DFT results

Cu4Sb5Y2 (space group I4/mmm) / r2SCAN+rVV10 / density of states within about 0.4 eV of the Fermi level 0.286 states/eV per atom
PtV (space group P4/nmm) / DFT (PBEsol) / volume 14 Å³ per atom [experimental value: PtV (P4/mmm): volume 14.08 Å³/atom (diffraction)]
CoGeZr (space group Pnma) / r2SCAN+SOC / theoretical band gap 0.0 eV
AsCa (space group P-62m), under uniaxial strain of -1% in the [0001] direction / HSE06 hybrid DFT / theoretical smallest direct gap 1.537 eV
HfO4Sn (space group P-4m2), under 6 GPa pressure / MS2 / theoretical band gap 2.3 eV
CCuY (space group P4_2/mmc) / HSE06 hybrid DFT / formation energy -0.2 eV per atom
AgAlNiTa (space group F-43m) / DFT-LDA / density of states within about 0.2 eV of the Fermi level 0.597 states/eV per atom / mean Fermi velocity 3.032 10⁵ m/s
ordered In2SSe1.5Te0.5 (space group Pm), under 4.5 GPa pressure / r2SCAN+D3(BJ) / volume 24 Å³ per atom